| Crystal | Space group | Case | Functional | Remark | Result | experiment |
|---|---|---|---|---|---|---|
| AcZrNbO6 | P-31c | - | r2SCAN meta-GGA | - | D_calc 6.21 g/cc; energy above the lowest-energy combination of other phases 52 meV per atom; cohesive energy (E_coh) 7.11 eV atom⁻¹ | - |
| PbSn2O6 (010) | Pbcn | - | r2SCAN meta-GGA | - | surface energy 1.41 J m-2 | - |
| Li2O (lithium oxide) | Pn-3m | - | r2SCAN meta-GGA | - | electronic contribution to the dielectric constant from r2SCAN 2.84 | Li2O (Fm-3m): electronic permittivity = 2.68 (infrared reflectivity) |
| Ba2MgIrO6 | Fm-3m | temperature: 300 | HSE06 hybrid DFT | without scattering by spins | maximum directional lattice thermal conductivity κ_lat at T = 300 K (BTE with HSE06 force constants) 7.58 W/mK; mean phonon thermal conductivity κ_ph at 300 K for isotopically pure material (Boltzmann transport, HSE06) 7.65 W/mK; a-axis lattice thermal conductivity at 300 K (BTE, HSE06) 7.58 W/mK; HSE06 phonon thermal conductivity in the b direction at 300 K from Boltzmann transport theory 7.58 W/mK; BTE-predicted c-direction phonon thermal conductivity κ_ph at 300 K in HSE06 7.58 W/mK | - |
| HfTiN2 | P63/mmc | - | r2SCAN meta-GGA | - | shear modulus μ 188 GPa; Young's modulus E 457 GPa | - |
| Cs5SnAs2P | P21/c | - | r²SCAN+rVV10 | - | shear modulus μ 10 GPa; Young's modulus E 24 GPa | - |
| cubic zirconium vanadate (100) | Pa-3 | - | r2SCAN meta-GGA | - | surface energy 0.52 J m-2 | - |
| Cs5KTi2O7 | P-1 | - | r2SCAN meta-GGA | - | D_calc 4.33 g/cc; energy above the lowest-energy combination of other phases 4 meV per atom; cohesive energy (E_coh) 4.63 eV atom⁻¹ | - |
| ZrTiN | Pmmn | - | r2SCAN meta-GGA | - | calculated band gap 0.00 eV | - |
| WTe3O12 | R-3 | temperature: 300 | Boltzmann equation in PET-MAD, on a structure that the potential relaxed and DFT didn't | - | average lattice thermal conductivity at 300 K from the Boltzmann transport equation with a machine-learned potential 29.53 W/mK; lattice thermal conductivity along the most conductive direction at 300 K from the Boltzmann transport equation with a machine-learned potential 35.40 W/mK; smallest eigenvalue of κ_lat (ML potential, phonon BTE, T = 300 K) 26.60 W/mK; max/min LTC anisotropy at 300 K (MLIP-BTE) 1.33; isotropic average of κ_l at 300 K in the absence of isotopic disorder (MLFF-based Boltzmann transport calculation) 30.06 W/mK; mean frequency-normalised phonon linewidth at 300 K from MLIP-based Boltzmann transport 1.00 % | - |
| Cs2Sn2O3 | I213 | - | r²SCAN+rVV10 | - | magnetic moment 0.00 μB/atom | - |
| ZrTiRu2Rh2Al2 | I-42d | - | HSE06 hybrid DFT | - | magnetic moment 0.00 μB/atom | - |
| SrCaPbSe3 | I4mm | temperature: 600, bands: hse06, carriers: electrons, doping: 19 | r²SCAN's bands fitted to HSE06's (with spin-orbit coupling) | - | SOC-included HSE06 gap of the input bands 1.20 eV | - |
| CrB-type calcium monosilicide | - | - | r2SCAN meta-GGA | - | magnetic moment 0.00 μB/atom | - |
| Fe2Co7Si3 | Immm | - | r2SCAN meta-GGA | - | heat of formation -0.37 eV atom⁻¹ | - |
| HgReO4 (mercury(I) perrhenate) | P-1 | - | r²SCAN+rVV10 | - | calculated band gap 2.66 eV | - |
| CaWO4 | I41/a | - | HSE06 hybrid DFT | - | a-axis lattice thermal conductivity at 300 K (BTE, HSE06) 2.41 W/mK; HSE06 phonon thermal conductivity in the b direction at 300 K from Boltzmann transport theory 2.41 W/mK; BTE-predicted c-direction phonon thermal conductivity κ_ph at 300 K in HSE06 2.30 W/mK; phonon mean free path at which the normalized cumulative κ_L reaches 0.5 (BTE with HSE06, T = 300 K) 7.5 nm; mean phonon thermal conductivity κ_ph at 300 K for isotopically pure material (Boltzmann transport, HSE06) 2.38 W/mK; fractional four-phonon scattering rate Γ_4/Γ_tot of heat-carrying phonons at 300 K from the HSE06 Boltzmann transport equation (BTE) 5.9 % | thermal conductivity = 4.6 W/(m K) (single crystal) |
| YGaAlSi (131) | Cmcm | - | r2SCAN meta-GGA | - | surface energy 0.77 J m-2 | - |
| PbP | I4mm | - | r2SCAN meta-GGA | - | heat of formation 0.13 eV atom⁻¹ | - |
| Ni2Al | Fm-3m | - | DFT (PBEsol) | - | magnetic moment 0.00 μB/atom | - |
| PbSn2GeTe4 (201) | Cm | - | r²SCAN+rVV10 | - | surface energy 0.38 J m-2 | - |
| Cs5Rb4AuO | Cmcm | (021) surface | r2SCAN meta-GGA | perhaps lowered by a distortion | surface energy 0.07 J m-2 | - |
| ZnPo | F-43m | - | HSE06 hybrid DFT | - | calculated smallest direct gap 0.47 eV | - |
| CsLiV2Si4O12 | C2/m | - | r²SCAN+U | - | heat of formation -2.88 eV atom⁻¹ | - |
| TlIn2I3 | P-3m1 | - | HSE06, on the structure from r²SCAN+rVV10, of the electrons alone, at long wavelengths | - | HSE06 birefringence 0.004; index of refraction calculated with HSE06 2.668 | - |
| Cu3WO6 | Ia-3 | - | r²SCAN+U | - | calculated band gap 1.93 eV | - |
| 1T-germanium disulfide | - | - | vdW-DF-cx | - | heat of formation -0.29 eV atom⁻¹ | GeS2 (P21/c): formation enthalpy = -125 kJ/mol, or -0.431 eV per atom (at 298 K, by fluorine bomb calorimetry) |
| Ca6PbN2Se | Fm-3m | - | HSE06 hybrid DFT | - | calculated band gap 0.93 eV | - |
| Hf3TiO8 | I-42m | - | r2SCAN meta-GGA | - | D_calc 9.04 g/cc; energy above the lowest-energy combination of other phases 35 meV per atom; cohesive energy (E_coh) 7.52 eV atom⁻¹ | - |
| PbO2 (lead dioxide) | Pnma | - | r2SCAN meta-GGA | - | 1/α at 30.4 nm (TDDFT) 12.9 nm; 1/α at 58.4 nm (TDDFT) 10.0 nm; TDDFT reflectance at 30.4 nm 0.88 %; TDDFT reflectance at 58.4 nm 7.3 % | - |
| zircon-type LuVO4 | I41/amd | - | r²SCAN+U | - | heat of formation -3.18 eV atom⁻¹ | - |
| BaYCu11O8 | P2221 | - | r²SCAN+U | - | B_0 77 GPa | - |